Calculated properties

trigonal Ga₇Bi₂ [P3̄1m] was studied in PBEsol, where its formation energy equals 0.09 eV/atom.
Within PET-MAD-S 1.6 (machine-learned potential), HgGe2SnS4 [Cmmm] is found to have a shear modulus (Hill average) of 24.70 GPa, a Young's modulus (Hill average) of 65.40 GPa, a Poisson's ratio (Hill average) of 0.324, a longitudinal speed of sound in a polycrystal of 4.056 km/s, a transverse speed of sound in a polycrystal of 2.071 km/s and an elastic Debye temperature of 248.9 K.
orthorhombic Ag₅Al₆ [Immm] (at p = 3 GPa) was studied in r2SCAN, where its density of states within about 0.4 eV of the Fermi level equals 0.281 states/eV per atom.
Within PBEsol, orthorhombic ordered Hg₀.₂₅Mg₀.₅Zn₀.₂₅Te [Pmm2] is found to have a bulk modulus of 41 GPa.
rhombohedral Pb₄GeSe₄Te [R3m] was studied in PET-OMAD-S (machine-learned potential), where its bulk modulus equals 46 GPa.
hexagonal CaLaScCu₆ [P6/mmm] was studied in PBEsol, where its lowest optical phonon at the zone centre (negative if imaginary) equals -45.33 cm⁻¹.
Within MS-B86bl, rhombohedral Cr₃Fe₃Ge₂ [R32] is found to have a density of states within about 0.2 eV of the Fermi level of 0.821 states/eV per atom, a spin polarisation near the Fermi level of -1.81 % and a largest spin moment on one atom of 1.909 μB.
hexagonal CHCl₃ [P6₃] (at p = 3 GPa) was studied in HSE06+D3, where its calculated smallest direct gap equals 6.683 eV and its hole mass (harmonic mean over directions) equals 2.897 m_e.
Within PET-MAD-S 1.6 (machine-learned potential), In6P3BiSb2 [P3m1] is found to have a bulk modulus of 49 GPa.
monoclinic SnF₄ [C2/c] was studied in r²SCAN+D3(BJ) (remark: doubtful), where its volume equals 10.9 Å³/atom. When SnF4 (I4/mmm) is measured, the volume is 13.01 Å³/atom (diffraction).
PbGaF5 [C2/c] was studied in HSE06, where its calculated band gap equals 5.90 eV.
Within SevenNet-l3i5 (machine-learned potential), Heusler UNi₂In is found to have a lowest optical phonon at the zone centre (negative if imaginary) of 18.17 cm⁻¹.